- trigonal Mg₂Zn₂SSe₃ (space group P3m1), -1% biaxial strain parallel to (0001): PBEsol V/N 23 Å^3/atom
- orthorhombic europium gallium telluride EuGa₂Te₄ (space group Cccm): PBE+U V/N 34 Å^3/atom
- monoclinic vanadium platinum sulfide VPtS₄ (space group P2/m), P = 6 GPa: TPSS V/N 17 Å^3/atom
- monoclinic lead zirconium titanium oxide Pb₃ZrTi₂O₉ (space group Pm), +1.2% biaxial strain parallel to (001): PBEsol V/N 13 Å^3/atom
- TiSi2O6 (space group C2): RPBE V/N 15 Å^3/atom
- B20 RuGe, +0.75% biaxial strain parallel to (001): PBEsol V/N 14 Å^3/atom
- HfZr3 (space group P63/mmc), -0.8% biaxial strain in the (0001) plane: PET-OMAD-S (machine-learned potential) V/N 22 Å^3/atom
- tetragonal ordered In₀.₅Ga₀.₅N (space group P4̄m2): PET-OMat-S (machine-learned potential) V/N 14 Å^3/atom
- trigonal Cd₈SSe₄Te₃ (space group P3m1), -1% biaxial strain parallel to (0001): PBE V/N 31 Å^3/atom
- orthorhombic hafnium zirconium titanium sulfide HfZr₂TiS₈ (space group Amm2): PBE V/N 27 Å^3/atom
- rhombohedral Ni₂Cu₃Al₂ intermetallic (space group R3m): PET-OMat-S (machine-learned potential) V/N 12 Å^3/atom
- cubic platinum(IV) oxide (space group Fm3̄m): PBE V/N 11 Å^3/atom
- rhombohedral Ru₄Ge₃C (space group R3): PET-MAD-S 1.6+D3(BJ) (machine-learned potential) V/N 13 Å^3/atom
- hexagonal Na₂SeO (space group P6₃mc): PBE V/N 20 Å^3/atom
- tetragonal YScAuGa intermetallic (space group P4₂/mmc): PET-OMAD-S (machine-learned potential) V/N 20 Å^3/atom
- monoclinic tantalum vanadium oxide Ta₃VO₁₀ (space group Pm), P = 3 GPa: WC V/N 13 Å^3/atom
- monoclinic silver sulfide AgS (space group C2/c), -0.8% biaxial strain parallel to (001): LDA V/N 18 Å^3/atom
- cristobalite-like boron orthophosphate: PBEsol V/N 11 Å^3/atom [measured: volume 10.38 Å³/atom (diffraction)]
- trigonal InGa₂P₂As (space group P3m1): PW91 V/N 24 Å^3/atom
- monoclinic yttrium indium nitride Y₃InN₄ (space group C2/m), C2/m atomic arrangement with 42% mixed pairs: MACE-MPA-0+D3(BJ) (machine-learned potential) V/N 14 Å^3/atom
- Ge2Sb2Se2Te3 (space group Cm): MACE-MPA-0 (machine-learned potential) V/N 31 Å^3/atom
- orthorhombic ordered Hf₀.₅Ti₀.₅C (space group Pmmn), +0.75% biaxial strain parallel to (010): PBE V/N 12 Å^3/atom
- orthorhombic hafnium zirconium titanium nitride HfZr₃Ti₂N₆ (space group Amm2): r2SCAN V/N 11 Å^3/atom
- Rb2MgZnF6 (space group P4/mmm): PBEsol V/N 14 Å^3/atom
- trigonal ordered CuS₀.₅Se₀.₅ (space group P3m1), -2.25% biaxial strain parallel to (0001): PW91 V/N 18 Å^3/atom
- orthorhombic hafnium germanate (space group Cmmm), +2% biaxial strain parallel to (001): SevenNet-0 (machine-learned potential) V/N 12 Å^3/atom [measured: unstrained HfGeO4 (I41/a): volume 10.34 Å³/atom (diffraction)]
- B2 IrAl (space group Pm3̄m), P = 8 GPa: LDA V/N 13 Å^3/atom
- rhombohedral potassium lutetium sulfide (space group R3̄m): revTPSS V/N 23 Å^3/atom [measured: volume 24.61 Å³/atom (301 K, diffraction)]
- rhombohedral Y₂Pt₂AsSb (space group R3m): PBEsol V/N 22 Å^3/atom
- Ga3Al2P4As (space group Cm): GFN1-xTB (tight binding) V/N 22 Å^3/atom
- rhombohedral gold aluminum oxide AuAlO₂ (space group R3̄m): MACE-MPA-0 (machine-learned potential) V/N 11 Å^3/atom
- zincblende germanium carbide: r²SCAN+rVV10 V/N 12 Å^3/atom